Calculated properties

With DFT (LDA), we obtain for alpha-stannous oxide ((100) in-plane biaxial strain of -0.8%) (remark: without LO-TO splitting) a highest phonon wavenumber at q = 0 (without LO–TO splitting) of 474 cm⁻¹. Calculations on trigonal Ga2 Ge2 O5 (P-3m1) with DFT (LDA) (remark: without LO-TO splitting) yield a highest phonon wavenumber at q = 0 (without LO–TO splitting) of 525 cm⁻¹. With MACE-MPA-0 (machine-learned potential), we obtain for orthorhombic ordered PbHf0.8Zr0.2O3 (Cmm2) (remark: without LO-TO splitting) a highest phonon wavenumber at q = 0 (without LO–TO splitting) of 730 cm⁻¹. With DFT-PBEsol, we obtain for Si2GeSn (P3m1) (-2.25% uniaxial strain along [1-100]) (remark: without LO-TO splitting) a highest phonon wavenumber at q = 0 (without LO–TO splitting) of 444 cm⁻¹. With PET-OMat-S (machine-learned potential), we obtain for WMo3N4 (P-6m2) (remark: without LO-TO splitting) a highest phonon wavenumber at q = 0 (without LO–TO splitting) of 596 cm⁻¹. With DFT-PBE, we obtain for hexagonal ordered Sn0.5Si0.5C (P6_3mc) ((0001) in-plane biaxial strain of -2.4%) (remark: without LO-TO splitting) a highest phonon wavenumber at q = 0 (without LO–TO splitting) of 880 cm⁻¹. With DFT-PBEsol, we obtain for cubic copper(I) oxide (Pn-3m) ((110) in-plane biaxial strain of +1.2%) (remark: without LO-TO splitting) a highest phonon wavenumber at q = 0 (without LO–TO splitting) of 656 cm⁻¹. As measured, unstrained Cu2O (Pn-3m) has a highest zone-centre phonon of 79 meV (Γ4- (Γ15-) mode). With BLYP, we obtain for CaCuNiP2 (I-4m2) (remark: without LO-TO splitting) a highest phonon wavenumber at q = 0 (without LO–TO splitting) of 333 cm⁻¹. Calculations on Ti2PdZn (P4/mmm) (-1% biaxial strain in the (001) plane) with PET-OMAD-S (machine-learned potential) (remark: doubtful: it relaxed to a cell whose proportions differ from the given one's by over 8%; without LO-TO splitting) yield a highest phonon wavenumber at q = 0 (without LO–TO splitting) of 265 cm⁻¹. Calculations on omega-phase titanium with EAM (force field) (remark: without LO-TO splitting) yield a highest phonon wavenumber at q = 0 (without LO–TO splitting) of 287 cm⁻¹. With DFT-PBE, we obtain for rhombohedral ordered In1.5Al0.5O3 (R3) (remark: without LO-TO splitting) a highest phonon wavenumber at q = 0 (without LO–TO splitting) of 607 cm⁻¹. With DFT-PBE, we obtain for Mg2CdZnO4 (P4/mmm) (-1% biaxial strain in the (100) plane) (remark: without LO-TO splitting) a highest phonon wavenumber at q = 0 (without LO–TO splitting) of 569 cm⁻¹. Calculations on cubic K4 Se4 Ti1 (P-43m) with PET-OMAD-S (machine-learned potential) (remark: without LO-TO splitting) yield a highest phonon wavenumber at q = 0 (without LO–TO splitting) of 333 cm⁻¹. Calculations on ZnS (F-43m) (on the lattice of ZnSe) with PBEsol+D3 (remark: without LO-TO splitting) yield a highest phonon wavenumber at q = 0 (without LO–TO splitting) of 224 cm⁻¹. Measurements on unstrained ZnS (F-43m) find a highest zone-centre phonon of 277 cm⁻¹ (Raman scattering at room temperature). Calculations on monoclinic ordered GeS0.5Se0.25Te0.25 (Pm) with DFT (LDA) (remark: without LO-TO splitting) yield a highest phonon wavenumber at q = 0 (without LO–TO splitting) of 281 cm⁻¹. Calculations on monoclinic Mo2 N3 W1 (C2/m) with SevenNet-0 (machine-learned potential) (remark: without LO-TO splitting) yield a highest phonon wavenumber at q = 0 (without LO–TO splitting) of 705 cm⁻¹.